Q: What does DFT-PBE give for Pd?
A: The C44 is 65.22 GPa, the ν_H is 0.381, the longitudinal wave velocity of the polycrystalline aggregate is 4.491 km s⁻¹, the transverse elastic wave velocity in the polycrystal is 1.970 km s⁻¹ and the Debye temperature derived from elastic moduli is 266.6 K.
Experimentally, it has a C44 of 70.8 GPa (fcc, single crystal), a Poisson's ratio of 0.39 (polycrystal, 295 K), a longitudinal speed of sound of 4.68 km/s (polycrystal), a transverse speed of sound of 1900 m/s (fcc) and a Debye temperature of 274 K (low-temperature value).

Q: What does MACE-MPA-0 (machine-learned potential) give for LuInGa2O6 (space group R3, No. 146)?
A: The C44 is 67.88 GPa, the ν_H is 0.324, the longitudinal wave velocity of the polycrystalline aggregate is 5.933 km s⁻¹, the transverse elastic wave velocity in the polycrystal is 3.028 km s⁻¹ and the Debye temperature derived from elastic moduli is 445.5 K.